Simulation summary

crystal & space group & system & experiment & functional & theoretical minimum direct band gap [eV] \\
\hline
Ta2O5 (tantalum pentoxide) & Pmmn & (010) facet, 13.0 Å slab & bulk Ta2O5 (Amm2): band gap = 4.0 eV (powder, diffuse reflectance) & HSE06@PBE & 3.810 \\